Simulation summary

At the HSEsol level, orthorhombic CaNiCu (Imma) shows a density of states within about 0.2 eV of the Fermi level of 0.247 states/eV per atom.

At the vdW-DF3-opt1 level, monoclinic In<sub>2</sub>AlSb<sub>3</sub> (Cm) shows an energy of formation of 0.01 eV/atom.

At the HSE06 level, cubic Fe<sub>2</sub>Co (Fd-3m) (remark: doubtful) shows a lowest optical phonon at the zone centre (negative if imaginary) of -160.7 cm⁻¹.

At the r2SCAN level, monoclinic La<sub>2</sub>AgSn<sub>3</sub> (Cm) shows a volume of 27.6 Å³/atom.

At the MS-PBEl level, tetragonal Ba<sub>4</sub>Sc<sub>4</sub>AsP<sub>3</sub> (I4mm) (remark: doubtful: it includes the strain energy of another functional's geometry) shows an energy of mixing from BaScAs and BaScP in the P4/nmm structure of 1.283 meV/atom.

At the PET-OMAD-S (machine-learned potential) level, Ruddlesden-Popper Sr2TiO4 (I4/mmm) (+1.5% biaxial strain in the (110) plane) shows a volume of 13.6 Å³/atom. Experimentally, unstrained Sr2TiO4 (I4/mmm) has a volume of 13.58 Å³/atom (diffraction).

According to r²SCAN+D3(BJ)-ATM, rhombohedral ScGaO<sub>3</sub> (R32) has a lowest optical phonon at the zone centre (negative if imaginary) of 177.3 cm⁻¹, a mean electronic relative permittivity of 4.247, a long-wavelength refractive index (mean over directions) of 2.061 and a birefringence (extraordinary less ordinary index) of -0.066.

At the r2SCAN level, CaLiSn (I4/mmm) shows a density of states within about 0.2 eV of the Fermi level of 0.487 states/eV per atom.

According to PBEsol, PdZnF4 (I-4) has a volume of 15.5 Å³/atom.

At the HISS level, cubic VMnIn<sub>2</sub> (F-43m) shows a calculated band gap of 0.00 eV.

At the PBEsol level, trigonal NiAl<sub>2</sub> (P-3m1) shows a volume of 13.5 Å³/atom.

At the PET-OMat-S (machine-learned potential) level, LaGaTeSe (Pmc21) shows an energy of formation of -1.26 eV/atom.

At the PBEsol level, hexagonal SrPdSi (P6<sub>3</sub>/mmc) shows a calculated band gap of 0.00 eV.

At the SevenNet-l3i5 (machine-learned potential) level, monoclinic K<sub>2</sub>NaInBr<sub>4</sub> (P2/m) shows a shear modulus (Hill average) of 6.22 GPa, a Young's modulus (Hill average) of 16.53 GPa, a Poisson's ratio (Hill average) of 0.328, a longitudinal speed of sound in a polycrystal of 2.793 km/s, a transverse speed of sound in a polycrystal of 1.414 km/s and an elastic Debye temperature of 143.3 K.

At the HSE06 level, In2GeS (R-3m) shows a bulk modulus of 61 GPa.

At the r2SCAN level, monoclinic KAgAcScSe<sub>4</sub> (P2/m) shows a calculated band gap of 1.58 eV.

At the PBEsol level, Ra2LaPO6 (Fm-3m) (remark: doubtful) shows a hole mass (harmonic mean over directions) of 2.027 m_e.

According to HSE06, K2Rb2SSe (P4mm) has a volume of 36.8 Å³/atom.

At the MACE-MPA-0 (machine-learned potential) level, rhombohedral In<sub>2</sub>Ga<sub>3</sub>N<sub>3</sub>As<sub>2</sub> (R3m) shows a shear modulus (Hill average) of 21.53 GPa, a Young's modulus (Hill average) of 59.05 GPa, an elastic constant C11 of 93.25 GPa, an elastic constant C12 of 49.28 GPa, an elastic constant C13 of 75.55 GPa and an elastic constant C33 of 153.7 GPa.

According to r2SCAN, rhombohedral BeZnSeTe (R3m) (+3% [1-100] uniaxial strain) has a calculated smallest direct gap of 1.742 eV.

According to r2SCAN, TiAl (P21/m) (remark: doubtful) has a mean Fermi velocity of 2.365 10⁵ m/s.

At the LDA level, orthorhombic TiPtPd<sub>2</sub> (Cmcm) shows a density of states within about 0.2 eV of the Fermi level of 0.359 states/eV per atom.

At the r2SCAN level, tetragonal Zr<sub>2</sub>Ta<sub>2</sub>Au (I4/mmm) shows a volume of 19.6 Å³/atom.

At the MS1 level, 2H-NbS<sub>2</sub> (P6<sub>3</sub>/mmc) (applied [1-100]–[0001] shear of +4.5%) shows a density of states within about 0.2 eV of the Fermi level of 0.886 states/eV per atom.

At the r2SCAN level, orthorhombic W<sub>2</sub>PtRu (Amm2) shows a phonon-limited resistivity at 300 K of 58.8 μΩ cm.

At the SevenNet-l3i5 (machine-learned potential) level, CoCuSn8 (C222) shows a lowest optical phonon at the zone centre (negative if imaginary) of 35.33 cm⁻¹.

According to HSE06, tetragonal GaSb (P4<sub>2</sub>/mnm) has a calculated band gap of 0.72 eV. Measurements on GaSb (phase not stated) find a band gap of 0.7 eV (direct, Γ15v-Γ1c transition).

At the DD-PBE0 level, orthorhombic YGa<sub>2</sub>AlN<sub>4</sub> (Pmm2) shows a calculated band gap of 2.88 eV.

According to LDA, monoclinic Cu<sub>2</sub>CdSnSe<sub>3</sub>S (Cm) has a volume of 23.1 Å³/atom.

At the MS-B86bl level, orthorhombic HfSi<sub>2</sub>C<sub>3</sub> (Pmm2) shows a mean electron mass of 0.38 m_e.

At the LDA level, zincblende MgS shows a volume of 22.4 Å³/atom. In the lab, MgS (Fm-3m) shows a volume of 17.61 Å³/atom (diffraction).

According to rev-vdW-DF2, hexagonal GeSiC<sub>2</sub> (P-6m2) (P = 6 GPa) has a volume of 13.1 Å³/atom.